Calculated properties

We ran DFT (PBEsol) on Fe₂CoNi₄(110) surface in I4/mmm, no. 139 (film 8.7 angstroms in thickness) and found that its density of states within about 0.2 eV of the Fermi level is 1.346 states/eV per atom, its spin polarisation near the Fermi level is -62.55 % and its largest spin moment on one atom is 2.932 μB.

Experimentally, bulk CsGeTaS5 (triclinic) has a band gap of 1.99 eV. When CsGeTaS₅(100) surface in P-1, no. 2 (film 13.2 angstroms in thickness) is calculated with HSE12, the calculated band gap is 2.51 eV.

When Fr9BiSb2 in Immm is calculated with r2SCAN meta-GGA (remark: doubtful), the hole mass (harmonic mean over directions) is 0.699 m_e.

We ran r2SCAN meta-GGA on a N-on-O substitution (3-fold site) in LuBiO₄ in C2/c, no. 15 (on 1 of 16 sublattice sites) and found that its calculated gap between filled and empty levels is 0.564 eV.

We ran HSE06 hybrid DFT on ScPdP(10-10) surface in P-62m, no. 189 (film 11.3 angstroms in thickness) (remark: doubtful: it includes the strain energy of another functional's geometry) and found that its surface energy is 1.78 J/m2.

Measurements on undoped Bi0.5Y0.5VO4 (alloy, I41/amd) find a band gap of 2.7 eV (diffuse reflectance onset). When a H-on-O substitution (site 2 of 2) in YBiV₂O₈ in I-4m2, no. 119 (doped with 4.17% hydrogen) is calculated with r²SCAN+D3(BJ) (remark: doubtful), the calculated widest gap near the Fermi level is 2.069 eV.

We ran r2SCAN meta-GGA on Cd substituting for Zn (site 3 of 3) in Sr2Pd4Zn5 in Fmmm (1 in 15) and found that its lattice constant a is 5.539 Å, its lattice constant b is 9.787 Å, its lattice constant c is 16.04 Å, its mean distance from the doped site to its 6 nearest neighbours is 2.727 Å and its change in volume per atom is 1.328 %.

When ZnAlPS(11-20) surface in R3m, no. 160 (film 5.7 angstroms in thickness) is calculated with r2SCAN meta-GGA, the electron affinity is 4.36 eV.